## DyTaN2S (space group P3m1)
DFT (r2SCAN) results
remark: 4f levels left out
computed band gap Eg: 1.20 eV

## K3NaMg2Si2O8 (space group Pca21), (101) surface
r²SCAN+rVV10 results
γ_surf: 0.86 J/m2

## Mo5GeB2 (space group I4/mcm)
DFT (r2SCAN) results
average volume per atom: 12.8 Å^3/atom

## MoTe2 (molybdenum ditelluride) (space group Pmn21)
Boltzmann equation in r²SCAN+rVV10 results
remark: without scattering by electrons; metallic, and in good metals electrons carry most of the heat; the lattice part leaves out scattering by electrons, so may be too high
lattice thermal conductivity anisotropy ratio κ_max/κ_min at room temperature (BTE, r2SCAN): 11.31
smallest principal value of the lattice thermal conductivity tensor at room temperature from the Boltzmann transport equation with r²SCAN: 1.10 W/mK
κl,avg (300 K, phonon BTE, r2SCAN): 7.72 W/mK
experiment: MoTe2 (P63/mmc): thermal conductivity 2.5 W/(m K) (single crystal, along c, 300 K, TDTR)